Computed values

PBEsol predicts that hexagonal tungsten trioxide (P6/mmm) has a lowest optical phonon at the zone centre (negative if imaginary) of -266.7 cm⁻¹ and a mean electronic relative permittivity of 8.093. As measured, WO3 (P21/c) has an electronic permittivity of 5 (300 K). PBE gives Ge2Sc2Te5 (P-3m1) a calculated smallest direct gap of 0.836 eV. PET-MAD-S 1.6 (machine-learned potential) predicts that CuPt-ordered In2AsSb ([1-100], [11-20] shear strain component = +1.2%) has an energy relative to the unstrained cell of 0.230 meV/atom and a shear stress of 0.236 GPa. TPSS gives perovskite thallium manganese fluoride (uniaxially strained by +1.5% along [001]) a largest spin moment on one atom of 4.488 μB. In the lab, unstrained TlMnF3 (Pm-3m) shows an ordered moment of 4.9 μB (for Mn, neutron powder diffraction). LDA gives GeSb2Se2Te2 (R-3m) (ε_biax = -3% in the (0001) plane) a density of states within about 0.2 eV of the Fermi level of 0.236 states/eV per atom, an energy relative to the unstrained cell of 9.952 meV/atom and a mean in-plane stress, positive in tension of -1.786 GPa. WC gives Au9InSn2 intermetallic (P2) a density of states within about 0.4 eV of the Fermi level of 0.293 states/eV per atom. PBEsol gives HfWO4 (hafnium tungsten oxide) (P4/mmm) (+3% (110) biaxial strain, out-of-plane dimension fixed) a density of states within about 0.2 eV of the Fermi level of 0.826 states/eV per atom, an energy relative to the unstrained cell of 36.58 meV/atom and a mean in-plane stress, positive in tension of 18.34 GPa. r2SCAN gives Sr3CoRuO6 (strontium cobalt ruthenium oxide) (C2/c) a net moment of 0.5 μB/atom. PBEsol gives BiPb2TaO6 (bismuth lead tantalum oxide) (Fm-3m) a mean electron mass of 0.32 m_e. r2SCAN predicts that manganese sulfate (Cmcm) (FM state) has a volume of 12 Å³/atom. As measured, MnSO4 (Cmcm) has a volume of 12.09 Å³/atom (diffraction). PBEsol gives Pt2ZnAg intermetallic (P4/mmm) (ε_biax = -2% in the (001) plane) a volume of 15 Å³/atom. PBE+U gives Be3Mn5Co4O16 (beryllium manganese cobalt oxide) (C2) a net moment of 0.2 μB/atom. PBE+D3 predicts that GeSi2N4 (Pm) (pressurized to 10 GPa) has a calculated band gap of 3.9 eV. PBEsol predicts that InGaAl4N6 (indium gallium aluminum nitride) (P3m1) (ε_biax = +0.8% in the (11-20) plane) has a strain normal to the (11-20) plane of -0.521 %. PBE gives Ga4AsSb3 (P-4m2) an energy of formation of -0.2 eV/atom. rVV10 predicts that WMo3SeTe7 (P3m1) (ε_biax = +0.75% in the (0001) plane) has a volume of 26 Å³/atom.